DFT results

Al1 Se3 Y1 (Imma) was studied in DFT-PBE (remark: doubtful: it includes the strain energy of another functional's geometry), where its ΔH$_{f}$ equals -1.19 eV atom⁻¹. Within DFT-r2SCAN, fcc platinum is found to have a V/N of 15.3 Å³/atom. Measurements on Pt (Fm-3m) find a volume of 15.09 Å³/atom (diffraction).